DFT results

[MACE-MPA-0 (machine-learned potential)] MoZrTi₂Ge₄ [C2/m]: B0 = 116 GPa
[PET-OMat-S (machine-learned potential)] In4TiAlAs5P [Cm]: mean atomic volume = 27.2 Å3/atom
[PET-OMAD-S (machine-learned potential)] ordered Sn₀.₅Ge₀.₂₅Si₀.₂₅ [P3m1], -0.75% equibiaxial strain in (0001): mean atomic volume = 27.4 Å3/atom
[DFT (LDA)] Cr₄MgS₈ [R3m], +4.5% [112̄0] uniaxial strain, lateral dimensions fixed: theoretical bandgap energy = 0.00 eV
[DFT (PBEsol)] NaAsSe₂ [R3̄m] (remark: doubtful): hole eff. mass (directional harmonic avg.) = 0.846 mₑ
[DFT (PBEsol)] Al₂Ga₄P₅Sb [Pm]: wavenumber of the lowest-lying optical phonon at the Brillouin zone centre (negative if imaginary) = 48.82 cm^-1
[MACE-MPA-0 (machine-learned potential)] ordered Sr₀.₅Ca₀.₅Cd₂Sb₂ [P3̄m1], -0.5% equibiaxial strain in (0001): mean atomic volume = 30.4 Å3/atom
[WC] ordered NiSi₀.₂₅Ge₀.₇₅ [Pm]: DOS within ~0.2 eV of EF = 0.298 states/eV per atom
[DFT (PBE)] TaHf₆B₇ [C2/m], same cell size and shape as Hf₆TaC₇: DOS within ~0.4 eV of EF = 0.434 states/eV per atom
[PW91] NbCd₂ScO₆ [P4/mmm]: theoretical bandgap energy = 0.00 eV
[DFT (PBEsol)] Cd₂CaP₂ [P3̄m1]: length of lattice vector a = 4.252 Å, unit-cell edge length c = 6.930 Å, ρ = 5.002 g/cm3, mean distance to the closest neighbouring atom = 2.672 Å, shortest center-to-vertex distance in the Cd coordination polyhedron = 2.600 Å, longest Cd–neighbour distance in the first coordination sphere = 3.113 Å; vs expt.: a = 4.277, c = 7.031 Å (diffraction), density = 4.87 g/cm³ (CaAl2Si2 type, X-ray density, X-ray diffraction)
[revPBE+D3] Al₃Ga₂NP₄ [Cm], -1.5% equibiaxial strain in (100): theoretical Eg^dir = 1.181 eV